DFT results

Task: estimate the r²SCAN result for orthorhombic ThCoCu<sub>4</sub> intermetallic (space group Cmmm, #65).
Answer: net spin moment 0.0 μB/atom

Q: What does r²SCAN give for hexagonal barium magnesium fluoride (Ba<sub>2</sub>MgF<sub>6</sub>) (space group P6<sub>3</sub>mc, #186)?
A: The D<sub>calc</sub> is 5.25 g cm⁻³, the decomposition energy (negative if stable) is 26 meV/atom and the crystal binding energy relative to isolated atoms is 5.28 eV per atom.

Q: What does r²SCAN give for rhombohedral sodium bismuth titanium oxide (NaBiTi<sub>2</sub>O<sub>6</sub>) (space group R3, #146)?
A: The modulus of rigidity (G) is 45.2 GPa and the Young's modulus E is 121 GPa.

Q: What does a learned potential, on a structure that the potential relaxed and DFT didn't give for orthorhombic CsN<sub>4</sub>Nb<sub>3</sub>O<sub>2</sub> (space group Immm, #71)?
A: The MLIP-relaxed volume (no DFT relaxation) is 15.82 Å^3/atom, the formation energy from a machine-learning potential on its own relaxed structure without DFT relaxation is -1.462 eV per atom and the MLIP energy above competing phases (MLIP-relaxed structure, no DFT relaxation) is 99 meV/atom.

Q: What does r²SCAN give for tetragonal GaGePdRhU (space group P4/nmm, #129) (substrate: TiN(001))?
A: The strain ε at the optimal simple lattice match with TiN(001) is 0.8 %, the misfit strain for the best symmetry-preserving match to TiN(001) is 0.8 %, the misfit strain for the best simple symmetry-preserving match to TiN(001) is 0.8 % and the minimal coincident interface area (MCIA) with TiN(001) at 2% tolerance is 18 Å².

Q: What does HSE06 give for monoclinic lutetium zirconium tantalum oxide (LuZrTaO<sub>6</sub>) (space group Cm, #8)?
A: The net spin moment is 0.0 μB/atom.

Q: What does PBE give for cubic hafnium boride (HfB<sub>12</sub>) (space group Fm-3m, #225)?
A: The atomic volume is 8 Å^3/atom.

Task: estimate the r2SCAN+rVV10 result for hexagonal lead fluoride (PbF<sub>2</sub>) (space group P-62m, #189).
Answer: fraction of lead s states at the valence band edge 39 %

Q: What does r²SCAN give for tetragonal iron nickel phosphide (Fe<sub>2</sub>NiP) (space group I-4, #82)?
A: The heat of formation is -0.3 eV per atom.

Task: estimate the r2SCAN+rVV10 result for tetragonal BrHSr (space group P4/nmm, #129).
Answer: atomic volume 21 Å^3/atom
Measurements on it find a volume of 21.99 Å³/atom (diffraction).

Task: estimate the DD-r2SCANH with spin-orbit coupling result for La2ThO5 (space group R-3m).
Answer: difference between the lowest direct and fundamental band gaps (E<sub>dir</sub> − E<sub>g</sub>) in DD-r2SCANH 0.09 eV

Q: What does an optimally tuned hybrid (PBE-based, with a spin-orbit correction) give for tetragonal BiIO (space group P4/nmm, #129)?
A: The calculated band gap indirectness (E<sub>dir</sub> − E<sub>g</sub>) from the optimally tuned hybrid is 0.00 eV.

Task: estimate the r²SCAN result for tetragonal TaRh<sub>2</sub>Zn intermetallic (space group I4/mmm, #139).
Answer: modulus of rigidity (G) 94.8 GPa and Young's modulus E 251 GPa

Q: What does r2SCAN+U give for monoclinic As<sub>2</sub>Fe<sub>2</sub>O<sub>7</sub> (space group C2, #5)?
A: The net spin moment is 0.0 μB/atom.

Q: What does r²SCAN give for trigonal Zr<sub>6</sub>RuSn<sub>2</sub> intermetallic (space group P-3m1, #164)?
A: The net spin moment is 0.0 μB/atom.

Task: estimate the PBE result for cubic hafnium arsenide (HfAs) (space group Fm-3m, #225).
Answer: D<sub>calc</sub> 10.56 g cm⁻³, decomposition energy (negative if stable) 92 meV/atom, crystal binding energy relative to isolated atoms 5.59 eV per atom and DOS at the Fermi level 0.47 per eV per atom

Task: estimate the r2SCAN+rVV10 result for trigonal platinum zirconium selenide (Pt<sub>2</sub>ZrSe<sub>6</sub>) (space group P-31m, #162).
Answer: heat of formation -0.7 eV per atom

Task: estimate the r²SCAN result for tetragonal lanthanum manganese fluoride (LaMn<sub>2</sub>F<sub>7</sub>) (space group I4/mmm, #139).
Answer: D<sub>calc</sub> 5.37 g cm⁻³, decomposition energy (negative if stable) 77 meV/atom and crystal binding energy relative to isolated atoms 5.12 eV per atom

Task: estimate the r²SCAN result for triclinic strontium lutetium oxide (Sr<sub>2</sub>Lu<sub>6</sub>O<sub>11</sub>) (space group P1, #1).
Answer: net spin moment 0.0 μB/atom

Q: What does r2SCAN+rVV10 give for triclinic ordered BaTe<sub>0.5</sub>Se<sub>1.5</sub> (space group P1, #1)?
A: The net spin moment is 0.0 μB/atom.

Task: estimate the PBE+U result for cubic silver nickel fluoride (AgNiF<sub>3</sub>) (space group Pm-3m, #221).
Answer: net spin moment 0.0 μB/atom

Task: estimate the r²SCAN result for tetragonal Co<sub>3</sub>La<sub>2</sub>O<sub>2</sub>Se<sub>4</sub> (space group P-4m2, #115).
Answer: maximum magnetic moment on an individual atom 2.28 Bohr magnetons, saturation magnetic polarisation J<sub>s</sub> 0.00 T and energy advantage of parallel spin alignment over the best alternative arrangement -162 meV per magnetic atom

Task: estimate the PBE linear response, Monte Carlo result for rhombohedral strontium rhenium oxide (SrReO<sub>3</sub>) (space group R-3c, #167) (transition: Néel).
Answer: linear-response Néel temperature T<sub>N</sub> 957 K

Task: estimate the r²SCAN result for monoclinic ordered Ga<sub>0.6</sub>Al<sub>0.4</sub>Sb<sub>0.2</sub>As<sub>0.8</sub> (space group C2, #5).
Answer: D<sub>calc</sub> 4.74 g cm⁻³, decomposition energy (negative if stable) 32 meV/atom and crystal binding energy relative to isolated atoms 3.42 eV per atom

Task: estimate the HSE06 result for triclinic Li<sub>5</sub>LuNd<sub>4</sub>S<sub>8</sub>Se<sub>2</sub> (space group P-1, #2) (remark: 4f levels left out).
Answer: calculated energy band gap 2.5 eV

Q: What does r²SCAN give for rhombohedral magnesium indium selenide (MgIn<sub>2</sub>Se<sub>4</sub>) (space group R-3m, #166) (gap: G0W0, wavelength: 589, thickness: 500)?
A: The calculated Kane energy at the minimum direct band gap is 1.12 eV.

Q: What does r²SCAN give for rhombohedral NiIrZnAl intermetallic (space group R-3m, #166)?
A: The bulk modulus is 203 GPa.

Task: estimate the r2SCAN+U result for orthorhombic strontium manganese oxide (SrMn<sub>3</sub>O<sub>4</sub>) (space group Pmmm, #47).
Answer: maximum magnetic moment on an individual atom 4.20 Bohr magnetons, saturation magnetic polarisation J<sub>s</sub> 0.00 T and energy advantage of parallel spin alignment over the best alternative arrangement -95 meV per magnetic atom

Q: What does r²SCAN give for NaNiS2 (space group R3m)?
A: The net spin moment is 0.2 μB/atom.

Q: What does PBE give for hexagonal magnesium tantalum boride (MgTa<sub>2</sub>B<sub>6</sub>) (space group P6/mmm, #191)?
A: The D<sub>calc</sub> is 8.87 g cm⁻³, the decomposition energy (negative if stable) is -57 meV/atom, the crystal binding energy relative to isolated atoms is 6.68 eV per atom and the DOS at the Fermi level is 0.26 per eV per atom.

Task: estimate the HSE06+D3 result for monoclinic Cs<sub>5</sub>F<sub>5</sub>O<sub>2</sub> (space group C2/m, #12).
Answer: calculated energy band gap 3.7 eV

Q: What does PBE give for orthorhombic AsCTa<sub>3</sub> (space group Cmcm, #63)?
A: The net spin moment is 0.0 μB/atom.